Computed values

Q: What does r2SCAN+U give for Ni₂GeO₄ (space group Imma, #74)?
A: The calculated density is 5.94 g/cm³ and the decomposition energy (negative if stable) is 18 meV per atom.

Experimentally, NiS (R3m) has a density of 5.374 g/cm³ (rhombohedral, calculated from X-ray cell) and a cohesive energy of 4.12 eV per atom (millerite).
Q: What does r2SCAN give for millerite (NiS)?
A: The calculated density is 5.40 g/cm³, the decomposition energy (negative if stable) is 36 meV per atom, the cohesive energy E_c is 4.24 eV atom⁻¹ and the DOS at the Fermi level is 0.33 per eV per atom.

Q: What does r2SCAN give for MgTi3C2N2 (space group R-3m)?
A: The E_f is -1.25 eV atom⁻¹.

Q: What does r2SCAN give for BaPdPt₂ (space group Cm, #8)?
A: The atomic volume is 20.2 A^3/atom.

Q: What does r2SCAN give for Ag₂CrGe₈Te₁₁ (space group P1, #1)?
A: The maximum local moment m_max is 3.31 Bohr magnetons, the saturation magnetization is 0.05 T, the magnitude of the spin polarisation P at the Fermi energy is 12 % and the energy of the lowest non-ferromagnetic order relative to the ferromagnetic state is 12 meV per magnetic atom.

Q: What does r2SCAN give for Rb₂Os₂O₉ (space group P1̄, #2)?
A: The E_f is -1.33 eV atom⁻¹.

Experiment gives La4Ti3O12 (R-3) a band gap of 3.95 eV (powder, diffuse reflectance onset).
Q: What does HSE06 give for La₄Ti₃O₁₂ (space group R3̄, #148)?
A: The calculated bandgap energy is 4.57 eV.

Q: What does r2SCAN+D4 give for Ta2VO3(AsO4)3 (space group P2/c)?
A: The calculated density is 5.85 g/cm³ and the decomposition energy (negative if stable) is 7 meV per atom.

Q: What does r2SCAN give for Zr₄SiC₃(202̄3) surface (space group P6₃/mmc, #194)?
A: The surface energy γ is 2.30 J m-2.

Q: What does r2SCAN give for HoAl₃(022̄7) surface (space group R3̄m, #166)?
A: The WF is 4.08 eV.

Q: What does r2SCAN+rVV10 give for a neutral B vacancy in Zr(BH4)2F2 (space group Fmm2)?
A: The ΔM_tot per vacancy is 1 Bohr magnetons.

Task: estimate the r2SCAN result for TiSeS(101) surface (space group Imma, #74).
Answer: surface energy γ 0.54 J m-2

Q: What does r2SCAN+rVV10 give for CaPtMoO₆ (space group P312, #149)?
A: The modulus of elasticity in shear is 46 GPa and the Young's modulus E is 121 GPa.

Q: What does G0W0 with spin-orbit coupling give for ZnBe4Se5 (space group P21)?
A: The calculated bandgap energy is 4.53 eV.

Task: estimate the r2SCAN result for ZrC₈ (space group P6/mmm, #191).
Answer: E_f 0.17 eV atom⁻¹

Task: estimate the r2SCAN result for Ir₂Sn₃Ge (space group R3m, #160).
Answer: B_0 132 GPa

Q: What does a search for hops corrected in HSE06 (with a learned potential, which alone relaxed some or all structures) give for LuScO₃ (space group P1̄, #2)?
A: The lowest barrier to long-range interstitial Cu migration with the HSE06 hybrid functional is 1.34 eV.

Task: estimate the r2SCAN+rVV10 result for PbSbTeSeI(0001) surface (space group P321, #150).
Answer: ionisation energy 5.70 eV

Task: estimate the r2SCAN result for MnCo₃B₂(010) surface (space group Fmm2, #42).
Answer: surface energy γ 2.90 J m-2

Task: estimate the r2SCAN+rVV10 result for Ge31ReTe8Se24 (space group R3m).
Answer: calculated density 5.74 g/cm³, decomposition energy (negative if stable) 120 meV per atom, cohesive energy E_c 3.50 eV atom⁻¹ and DOS at the Fermi level 0.02 per eV per atom

Q: What does r2SCAN with the RPA's correction give for a neutral missing Sc atom (v_Sc) in L12 ScPt₃ (space group Pm3̄m, #221)?
A: The RPA-corrected scandium vacancy formation energy is 5.75 eV.

Q: What does r2SCAN give for PtAs₂ (space group Pa3̄, #205) (elements: metals)?
A: The lowest antisite pair formation energy is 4.41 eV.

Q: What does HSE06 give for KNaTiO₂(O₂) (space group Cc, #9)?
A: The calculated min. direct gap is 4.89 eV, the calculated density is 3.05 g/cm³ and the decomposition energy (negative if stable) is 77 meV per atom.

Q: What does r2SCAN give for BaPdGe₃ (space group I4mm, #107)?
A: The E_f is -0.58 eV atom⁻¹.

Q: What does r2SCAN+U, at the ground state's structure give for LaYO₂F₂ (space group R3m, #160)?
A: The estimated energy separation from the Ce³⁺ 5d state to the conduction band minimum is 0.47 eV.

Task: estimate the r2SCAN result for Cu as a dilute alloying solute in YB₂C₂ (space group P4/mbm, #127).
Answer: solution energy of Cu 2.09 eV, enthalpy of solution of Cu at saturation 2.09 eV, change in supercell volume due to one Cu atom 0.7 Å3 and ΔH_sol(saturation) − ΔH_sol(elemental reference) 0.00 eV

Q: What does r2SCAN give for CdZnSi2P4 (space group I-4)?
A: The calculated density is 3.70 g/cm³, the decomposition energy (negative if stable) is 14 meV per atom and the cohesive energy E_c is 3.51 eV atom⁻¹.

Task: estimate the PBEsol result for BaCoGa₆(100) surface (space group P4/mmm, #123) (spin-paired calculation).
Answer: surface energy γ 0.94 J m-2

Task: estimate the r2SCAN+rVV10 result for CsAlS₃ (space group P2₁/c, #14).
Answer: E_f -1.23 eV atom⁻¹

Task: estimate the a learned potential, on a structure that the potential relaxed and DFT didn't result for NaPtAu₂Ga₄ (space group P4/mmm, #123).
Answer: equilibrium volume V_0 from ML force field relaxation only (no DFT relaxation) 19.04 A^3/atom, ΔE_f with both energy and relaxation from an ML potential instead of DFT -0.355 eV atom⁻¹ and MLP-predicted formation energy with respect to competing phases for a structure relaxed by the MLP only, without DFT 54 meV per atom

Q: What does r2SCAN give for ScIr₂Al(110) surface (space group Fm3̄m, #225)?
A: The surface energy γ is 2.22 J m-2.

Task: estimate the r2SCAN+U+rVV10 result for CuTaO₃(201) surface (space group C2/m, #12).
Answer: surface energy γ 1.09 J m-2